When Sn3PbTe4 (Pm-3m) (at 6 GPa) is calculated with MS1, the V/N is 28.8 Å³/atom.
When Fe4SiGe3 (Im-3m, No. 229) is calculated with DFT-r2SCAN, the unit cell dimension a is 5.654 Å, the mass per unit volume is 8.623 g/cm³ and the average nearest-neighbor distance is 2.448 Å.
We ran PET-MAD-S 1.6 (machine-learned potential) on Al5PSb4 (I-4) and found that its lowest optical phonon frequency at Γ (imaginary shown as negative) is 82.61 cm-1.
We ran PET-OMat-S (machine-learned potential) on LaRuGa3 (I4mm, No. 107) and found that its formation enthalpy is -0.46 eV per atom.
We ran r²SCAN+rVV10 on NiPd5Si3 (I-4m2) (-1% uniaxial strain along [100]) and found that its V/N is 14.6 Å³/atom.
We ran DFT-HSE06 on Tl2AgSb (Amm2, No. 38) (remark: doubtful) and found that its average Fermi velocity is 9.839 10⁵ m/s.
When NbIr3Al2 (P4/mmm) is calculated with WC, the D(E) averaged from about 0.2 eV below to about 0.2 eV above EF is 0.287 states/eV per atom.
When PtNi2In4 (R-3m, No. 166) (-1.5% uniaxial strain parallel to [0001]) is calculated with MACE-MPA-0 (machine-learned potential), the strain energy is 0.842 meV atom⁻¹ and the uniaxial stress (tension positive) is -0.932 GPa.
When RuAl2 (Fddd) (-2% biaxial strain in the (001) plane) is calculated with HSE12, the computed minimum direct band gap is 1.990 eV.
We ran DFT-r2SCAN on Ga2Al6N4Sb3As (Cm) and found that its D(E) averaged from about 0.4 eV below to about 0.4 eV above EF is 0.200 states/eV per atom.
When UIr2Ge2 (I4/mmm, No. 139) (biaxially strained by +1% in the (001) plane) is calculated with CHGNet 0.3.0 (machine-learned potential) (remark: not the ground state), the strain energy is 1.018 meV atom⁻¹ and the average in-plane stress (tensile positive) is 0.789 GPa.
We ran SOGGA on KFeO3 (R-3, No. 148) and found that its magnetic moment per atom is 0.00 μB/atom.
When BaRhSbO6 (P-31c, No. 163) is calculated with MS0, the hole conductivity effective mass (directional harmonic mean) is 2.788 mₑ and the max. atomic spin moment ms is 1.056 μB.
When SrTa2O6 (Pnma) is measured, the band gap is 4.4 eV (powder, diffuse-reflection absorption spectroscopy). When SrTa2O6 (P4/mmm, No. 123) is calculated with WC, the computed electronic band gap is 2.12 eV.
We ran GFN1-xTB (tight binding) on TiVN2 (R-3m) and found that its V/N is 8.3 Å³/atom.
When Bi2InS4Cl (C2/m) is calculated with LAK, the average electron effective mass is 0.33 mₑ.
We ran mTASK on C26H26S2 (P-1, No. 2) (external pressure of 1 GPa) (remark: doubtful) and found that its average electron effective mass is 3.71 mₑ.
Measurements on unstrained SiO2 (phase not stated) find a band gap of 9.0 eV (indirect). When keatite (SiO2) (under +3.6% shear between [001] and [110]) is calculated with DFT-HSE06, the computed electronic band gap is 7.48 eV.
When BaAgZn2 (R-3m, No. 166) is calculated with DFT-PBEsol, the V/N is 24.7 Å³/atom.
We ran r²SCAN0 on In3Ga3NP4As (P1, No. 1) and found that its computed minimum direct band gap is 1.905 eV.
Measurements on unstrained InGaZnO4 (R-3m) find a band gap of 3.27 eV (powder, optical gap). When InGaZnO4 (R3m, No. 160) (ε_biax = +1.5% in the (10-10) plane, all other strains zero) is calculated with mBJ, the computed electronic band gap is 2.81 eV.
We ran DFT-HSE06 on TaWAl10 (P312, No. 149) and found that its D(E) averaged from about 0.4 eV below to about 0.4 eV above EF is 0.231 states/eV per atom, its Voigt–Reuss–Hill shear modulus is 99.95 GPa, its E_Hill is 237.9 GPa, its stiffness matrix element C11 is 250.1 GPa, its stiffness matrix element C12 is 63.78 GPa and its stiffness matrix element C13 is 61.85 GPa.
When W3Se2Te4 (P-6m2, No. 187) (lattice parameters set to V3Se2Te4 values) is calculated with r²SCAN+rVV10, the average nearest-neighbor distance is 2.672 Å and the average distance from the W site to its 6 nearest neighbors is 2.672 Å.
We ran DFT-PBEsol on Ni6CuAgGa4 (I4/mmm, No. 139) and found that its stiffness matrix element C33 is 183.3 GPa, its stiffness matrix element C44 is 102.7 GPa, its isotropic Poisson ratio (VRH) is 0.389, its longitudinal acoustic velocity (polycrystalline average) is 4.981 km s⁻¹, its vt (polycrystal) is 2.124 km s⁻¹ and its ΘD (elastic) is 312.5 K.